At the PBEsol level, a (001) film of LiBr (about 14 Å thick) shows a lattice constant a of 3.826 Å, a mean distance to the nearest neighbour of 2.646 Å and a height between the outermost atoms of 10.95 Å.

At the PBEsol level, Ge₂Zr (Cmcm) shows a volume of 18 Å³/atom. Experimentally, it has a volume of 17.78 Å³/atom (diffraction).

According to PBEsol, the (001) I₂Pb surface (P4₂/mnm) (film thickness 7.1 Å) has a mean distance to the nearest neighbour of 3.097 Å, a distance between the film's outermost nuclei of 4.593 Å and a shortest distance between two atoms of 3.039 Å.

At the vdW-DF level, the (111) L12 Fe₃Ni surface (film thickness 6.0 Å) shows a work function of 4.8 eV.